We ran DFT-PBEsol on Cd3Se2Te in Pmm2 and found that its lowest zone-centre optic mode frequency (negative when imaginary) is 26.90 cm⁻¹, its isotropic average of the lattice thermal conductivity tensor at 300 K is 3.958 W/m·K and its average lattice thermal conductivity of the isotopically pure crystal at 300 K is 3.995 W/m·K.
When ordered Sc0.75Al0.25N in Pm-3m (at 10 GPa) is calculated with DFT (LDA), the theoretical E_gap is 0.20 eV.
When ordered Zn0.75Hg0.25Te in R3m is calculated with DFT-PBEsol, the formation energy is -0.32 eV per atom.
When Pb2IrRhN2 in Pmmm is calculated with vdW-DF, the volume is 20.0 Å³ per atom.
When α-KrF2 in I4/mmm (at 4 GPa) is calculated with HSE06+D3, the theoretical E_gap is 5.10 eV.
We ran rev-vdW-DF2 on L12 Mg3In in Pm-3m and found that its DOS within ~0.2 eV of E_F is 0.406 states/eV per atom and its average v_F is 10.62 10⁵ m/s.
We ran r2SCAN+D3(BJ)-ATM on NaLi2Se8S in Imm2 and found that its formation energy is -0.46 eV per atom.
When Si2CN4 in Aea2 is calculated with GW (G₀W₀@r2SCAN), the theoretical E_gap is 6.86 eV.
When TiMo2Al9 in Fmmm is calculated with HISS, the volume is 14.9 Å³ per atom.
We ran DFT-HSE06 on BeLiVO4 in I-4 (+2.25% biaxial strain in the (100) plane, other dimensions held) and found that its theoretical lowest direct bandgap is 5.275 eV.
When ordered Zr0.5Ti0.5Te2 in P2/m (+5.4% shear strain between [010] and [100]) is calculated with DFT (LDA) (remark: without LO-TO splitting), the ω_max(Γ) is 255 cm⁻¹.
When Sr2Sb2O5 in C2/m is calculated with DFT-r2SCAN, the formation energy is -2.05 eV per atom.
When Cs2MgSnTe4 in I-42m is calculated with PET-OMat-S (machine-learned potential), the formation energy is -0.78 eV per atom.
When ScRuNiGa in F-43m is calculated with DFT-HSE06, the bulk modulus K is 167 GPa.
We ran DFT-HSE06 on MgBi2F8 in C2/m and found that its theoretical lowest direct bandgap is 6.603 eV.
We ran rVV10 on HfTi4S4Se6 in P3m1 (-1.2% uniaxial strain along [1-100]) and found that its DOS within ~0.4 eV of E_F is 0.379 states/eV per atom, its E_strain is 1.001 meV per atom and its longitudinal stress in uniaxial tension (+) or compression (−) is -1.253 GPa.
When YPd in Cmcm is calculated with DFT-HSE06, the theoretical E_gap is 0.00 eV.
When gray tin (Sn) is calculated with DFT-PBEsol, the isotropic average of the lattice thermal conductivity tensor at 300 K is 19.09 W/m·K and the average lattice thermal conductivity of the isotopically pure crystal at 300 K is 20.05 W/m·K. As measured, Sn (white, I41/amd) has a thermal conductivity of 66.6 W/(m K) (298 K).
When NbTiSi in I4/mmm is calculated with DFT-r2SCAN, the lowest zone-centre optic mode frequency (negative when imaginary) is 133.8 cm⁻¹.
When Pb2HgZn3Te6 in P3m1 is calculated with DFT-PBEsol, the formation energy is -0.23 eV per atom.
When wurtzite GaAs in P63mc is calculated with DFT (LDA), the volume is 22.2 Å³ per atom. Measurements on GaAs (F-43m) find a volume of 22.59 Å³/atom (diffraction).
When ordered Mg0.2Cd0.8Se in R3m (-2.4% biaxial strain in the (0001) plane) is calculated with DFT-r2SCAN, the E_strain is 8.928 meV per atom and the mean biaxial stress (tension positive) is -2.133 GPa.
When A15 V3Pt is calculated with WC, the theoretical E_gap is 0.00 eV. Experimentally, it has a band gap of 0 eV (a metal, no gap).
We ran DFT-r2SCAN on In5N4P in R3m (-0.75% uniaxial strain along [0001]) and found that its DOS within ~0.2 eV of E_F is 0.065 states/eV per atom, its E_strain is 0.573 meV per atom and its longitudinal stress in uniaxial tension (+) or compression (−) is -1.337 GPa.
When diamond cubic Si in Fd-3m is calculated with PET-OMAD-S (machine-learned potential), the isotropic average of the lattice thermal conductivity tensor at 300 K is 107.1 W/m·K and the average lattice thermal conductivity of the isotopically pure crystal at 300 K is 112.2 W/m·K. Experiment gives it a thermal conductivity of 1.5 W/(cm K) (diamond).
We ran PET-OMat-S (machine-learned potential) on VFePtPd in I-4m2 and found that its formation energy is -0.27 eV per atom.
When ceria (CeO2) in Fm-3m (+0.5% biaxial strain in the (111) plane) is calculated with DFT-r2SCAN, the lowest zone-centre optic mode frequency (negative when imaginary) is 265.8 cm⁻¹, the isotropic average of the lattice thermal conductivity tensor at 300 K is 13.42 W/m·K, the in-plane (⊥ c) lattice thermal conductivity at 300 K is 13.22 W/m·K, the c-axis lattice thermal conductivity at 300 K is 13.80 W/m·K and the average lattice thermal conductivity of the isotopically pure crystal at 300 K is 13.44 W/m·K. In the lab, unstrained CeO2 (Fm-3m) shows a thermal conductivity of 12.1 W/(m K) (ceramic, 99+% pure, density 7.0 g/cm3) and a thermal conductivity of 11.5 W/(m K) (ceramic, 311 K, not fully dense, bulk density 6.20 g/cm3, high vacuum apparatus).
We ran DFT-HSE06 on HfZrTi4 in Immm and found that its DOS within ~0.4 eV of E_F is 0.666 states/eV per atom.
When Mg2Ge2As3P in C2 is calculated with MACE-MPA-0 (machine-learned potential), the bulk modulus K is 59 GPa.
We ran r2SCAN+SOC on HfTiMoNi in P4mm (remark: doubtful) and found that its average v_F is 3.282 10⁵ m/s.
We ran GFN1-xTB (tight binding) on InGa2AlAs4 in R3m (remark: without LO-TO splitting) and found that its ω_max(Γ) is 327 cm⁻¹.
When Ta8Hg in I4/mmm is calculated with HSE12s, the theoretical E_gap is 0.00 eV.